Simulation summary

Experimentally, La2O3 (Ia-3) has a volume of 18.62 Å³/atom (diffraction). Calculations on bixbyite La₂O₃ with DFT (PBE) yield an average volume per atom of 18.6 Å³/atom.
Calculations on MgO₂Zn (P4̄m2) (+1.2% biaxial strain parallel to (100)) with PET-MAD-S 1.6+D3(BJ) (machine-learned potential) yield an average volume per atom of 11.8 Å³/atom.
With rigid-ion Morse (force field), we obtain for GeSi3O8 (P3) (-2.4% biaxial strain in the (0001) plane) an average volume per atom of 16.9 Å³/atom.
As measured, unstrained O4TaY (P2/c) has a volume of 12.22 Å³/atom (diffraction). Calculations on M'-O₄TaY (P2/c) (+1% [010] uniaxial strain) with PET-OMat-S (machine-learned potential) yield an average volume per atom of 12.7 Å³/atom.
As measured, Si2Ta (P6422) has a volume of 14.47 Å³/atom (diffraction). With DFT (PBEsol), we obtain for Si₂Ta (P6/mmm) an average volume per atom of 14.5 Å³/atom.
With PET-OMat-S (machine-learned potential), we obtain for As₂Au₂In₂PSb (Pmm2) an average volume per atom of 27.3 Å³/atom.
Calculations on NZr₃ (R3̄c) (-1.5% biaxial strain parallel to (0001)) with r2SCAN meta-GGA yield an average volume per atom of 17.9 Å³/atom.
Calculations on GeO₃Si (Pm3̄m) with MACE-MPA-0 (machine-learned potential) yield an average volume per atom of 9.5 Å³/atom.